DFT results

Task: estimate the LDA result for the magnesium cadmium sulfide MgCd5S6 (C222, #21).
Answer: calculated band gap 1.2 eV

Q: What does Stillinger-Weber (force field) give for S3 Te2 Zn5 (C2, #5) (-1.5% uniaxial strain along [010])?
A: The energy relative to the unstrained cell is 1.154 meV/atom and the uniaxial stress, positive in tension is -1.050 GPa.

Q: What does r2SCAN give for beryllium fluoride (I-42d, #122)?
A: The highest zone-centre vibration of the computed cell is 817.1 cm⁻¹.

Task: estimate the rVV10 result for F1 Ir1 S1 (P3m1, #156) (at 6 GPa).
Answer: lowest optical phonon at the zone centre (negative if imaginary) 252.9 cm⁻¹

Task: estimate the r²SCAN+D3(BJ) result for the platinum palladium selenide PtPdSe4 (C2/m, #12).
Answer: density of states within about 0.2 eV of the Fermi level 0.305 states/eV per atom

Q: What does PBEsol give for Al4 As1 B2 P5 (P3m1, #156)?
A: The hole mass (harmonic mean over directions) is 0.364 m_e, the shear modulus (Hill average) is 53.49 GPa, the Young's modulus (Hill average) is 135.1 GPa, the elastic constant C11 is 159.9 GPa and the elastic constant C12 is 52.60 GPa.

Task: estimate the PET-OMAD-S (machine-learned potential) result for the strontium palladium copper germanide SrPdCuGe2 (I-4m2, #119) (at 12 GPa).
Answer: lowest optical phonon at the zone centre (negative if imaginary) 76.27 cm⁻¹

Q: What does r2SCAN give for intermetallic La2PdCu (P4/mmm, #123) (remark: without LO-TO splitting)?
A: The highest zone-center phonon is 115 cm⁻¹.

Task: estimate the rVV10 result for Br1 I1 In2 Te2 (Cm, #8) (remark: without LO-TO splitting).
Answer: highest zone-center phonon 205 cm⁻¹

In experiments on CsI (Pm-3m) at ambient pressure, the refractive index is 1.8 (298 K, unactivated).
Task: estimate the HSE06+BSE result for CsCl-type CsI (Pm-3m) (at 1 GPa).
Answer: refractive index at 589 nm with excitons 2.046

Task: estimate the HSE06 result for 2H-copper aluminum oxide (P63/mmc, #194).
Answer: calculated smallest direct gap 3.963 eV

Task: estimate the r2SCAN result for the cesium rubidium rhodium chloride Cs2RbRhCl6 (Fm-3m, #225) (+4.5% shear strain between [110] and [001]).
Answer: energy relative to the unstrained cell 0.880 meV/atom and shear stress 0.195 GPa

Q: What does rev-vdW-DF2 give for the gallium aluminum oxide GaAlO2 (R-3m, #166) (+2.4% uniaxial strain along [1-100])?
A: The volume is 11 Å³ per atom.

Task: estimate the r2SCAN result for Li2CdSnTe4 (I-4).
Answer: hole mass (harmonic mean over directions) 0.403 m_e and highest zone-centre vibration of the computed cell 314.9 cm⁻¹

Q: What does PBEsol give for Ag2 Cd1 S1 Sn1 Te3 (Cm, #8) (-1% uniaxial strain along [010])?
A: The volume is 30 Å³ per atom.

Task: estimate the LDA result for the lithium silver iodide Li4AgI5 (R3m, #160).
Answer: volume 31 Å³ per atom

Task: estimate the r²SCAN-L result for Ga2 O7 Si2 (C2/m, #12).
Answer: calculated smallest direct gap 4.112 eV

Q: What does r²SCAN+SOC give for Y4Hf3ZrSb4 (C2/m)?
A: The density of states within about 0.4 eV of the Fermi level is 0.892 states/eV per atom.

Q: What does r2SCAN give for Ta5MoN6 (P-62m)?
A: The resistivity from phonons at 300 K (in the basal plane) is 27.24 μΩ cm, the resistivity from phonons at 300 K (along c) is 35.06 μΩ cm, the electron-phonon coupling constant λ is 0.280 and the electrons' mean free path at 300 K is 9.404 nm.

Q: What does PBEsol give for intermetallic IrPt3 (Pmmm, #47)?
A: The density of states within about 0.2 eV of the Fermi level is 1.543 states/eV per atom, the mean Fermi velocity is 3.204 10⁵ m/s, the shear modulus (Hill average) is 105.2 GPa, the Young's modulus (Hill average) is 283.9 GPa, the Poisson's ratio (Hill average) is 0.349 and the longitudinal speed of sound in a polycrystal is 4.556 km/s.

Task: estimate the HSEsol result for Pd4AuSn (C2/m) (+1.5% uniaxial strain along [001]).
Answer: density of states within about 0.2 eV of the Fermi level 0.290 states/eV per atom, energy relative to the unstrained cell 0.929 meV/atom and uniaxial stress, positive in tension 1.244 GPa

Q: What does PBEsol give for Mg2ZnCdSn2O8 (Imm2)?
A: The formation energy is -1.9 eV per atom.

Task: estimate the PBEsol result for SnGeSi6 (Pmm2) (at 4 GPa) (remark: without LO-TO splitting).
Answer: highest zone-center phonon 500 cm⁻¹

Q: What does r2SCAN give for Cs2 S2 Se2 Sr1 Zn2 (C2/m, #12)?
A: The density is 4.372 g/cm³, the mean distance to the nearest neighbour is 2.690 Å, the lattice constant a is 16.36 Å, the lattice constant b is 4.195 Å, the lattice constant c is 8.291 Å and the β of the conventional cell is 109.5 °.

Q: What does SevenNet-l3i5 (machine-learned potential) give for TiVW (I4mm)?
A: The lowest optical phonon at the zone centre (negative if imaginary) is 149.9 cm⁻¹.

Task: estimate the TPSSh result for Y3Sc2InN6 (C2/m) (+2.4% uniaxial strain along [010]).
Answer: calculated smallest direct gap 1.345 eV

Task: estimate the r²SCAN0 result for Cd4Zn3S6Se (R3m) (at 2 GPa).
Answer: calculated band gap 2.8 eV

Q: What does PBEsol give for dimanganese arsenide (P4/nmm, #129) (on the lattice of Mn2Sb)?
A: The magnetic moment is 1.8 μB per atom.

As measured, unstrained MgSiAs2 (I-42d) has an optical gap of 1.83 eV (at an unstated temperature).
Q: What does sX-LDA give for chalcopyrite magnesium silicon arsenide (I-42d, #122) (-3% biaxial strain in the (110) plane)?
A: The calculated smallest direct gap is 1.259 eV.

Task: estimate the PET-OMAD-S (machine-learned potential) result for the potassium gold sulfide KAuS (Pnma, #62) (remark: without LO-TO splitting).
Answer: highest zone-center phonon 339 cm⁻¹

Task: estimate the MACE-MPA-0 (machine-learned potential) result for intermetallic SrErAu2Ga2 (P-3m1, #164).
Answer: shear modulus (Hill average) 29.79 GPa, Young's modulus (Hill average) 75.91 GPa, elastic constant C11 123.3 GPa, elastic constant C12 51.77 GPa, elastic constant C13 29.58 GPa and elastic constant C33 67.50 GPa

Task: estimate the PET-MAD-S 1.6 (machine-learned potential) result for intermetallic ScNi4Au (F-43m, #216) (+3.6% uniaxial strain along [111]).
Answer: lowest optical phonon at the zone centre (negative if imaginary) 105.5 cm⁻¹